## AlAsSe₄ (C2/c)
r2SCAN+rVV10 results
volume: 29 Å³/atom

## Cr₂AsTe₆ (P3̄1m)
r2SCAN+rVV10 results
volume: 26 Å³/atom

## Y₂PdSi (Amm2)
r2SCAN results
volume: 23 Å³/atom

## Na4H3Cl (R-3m)
r2SCAN results
volume: 16 Å³/atom

## La₄AgAu₃ (Pmm2)
r2SCAN results
volume: 28 Å³/atom

## YMg₁₁Pt (C2/m)
r2SCAN results
volume: 22 Å³/atom

## BaCa₂MgTe₄ (Cmcm)
r2SCAN+rVV10 results
volume: 34 Å³/atom

## CaPtSn (P6̄2m)
r2SCAN results
volume: 22 Å³/atom

## Ta₂Co₂In (P4/mbm)
r2SCAN results
volume: 15 Å³/atom

## ZnSe (R3m)
r2SCAN results
volume: 23 Å³/atom
experiment: ZnSe (F-43m): volume 22.76 Å³/atom (diffraction)

## Sr₄YZn₅ (P4/mmm)
r2SCAN results
volume: 28 Å³/atom

## Ce₃Pd₄Si₄ (Immm)
r2SCAN results
volume: 20 Å³/atom